Computed values

vdW-DF-cx predicts that Hf4PtCu [P4/mmm] has a computed band gap of 0.00 eV.
r²SCAN+D3(BJ)-ATM gives ordered Ba0.5Sr0.5O4 [C2] a formation energy of -1.13 eV per atom.
DFT-r2SCAN predicts that nickel monosilicide [P4/nmm] has a volume of 11.4 Å³ per atom. Experimentally, NiSi (Pnma) has a volume of 12.09 Å³/atom (diffraction).
r²SCAN+D3(BJ)-ATM gives AlCaMgZn2 [I-4m2] (-0.75% biaxial strain in the (001) plane) a density of states within about 0.2 eV of the Fermi level of 0.461 states/eV per atom, an energy relative to the unstrained cell of 0.648 meV/atom and a mean in-plane stress, positive in tension of -0.713 GPa.
revTPSS gives Cu2LaSb2Sr [P-3m1] a density of states within about 0.2 eV of the Fermi level of 0.373 states/eV per atom.
DFT-r2SCAN gives CN3Nb2V2 [P3m1] a volume of 9.9 Å³ per atom.
DFT-r2SCAN gives ordered In0.2Ga0.4Al0.4P [R3m] (remark: without LO-TO splitting) a highest zone-center phonon frequency of 460 cm⁻¹.
DFT-PBEsol predicts that ordered Cd0.8Zn0.2S0.8Te0.2 [Imm2] has a lowest optical phonon at the zone centre (negative if imaginary) of 28.53 cm⁻¹.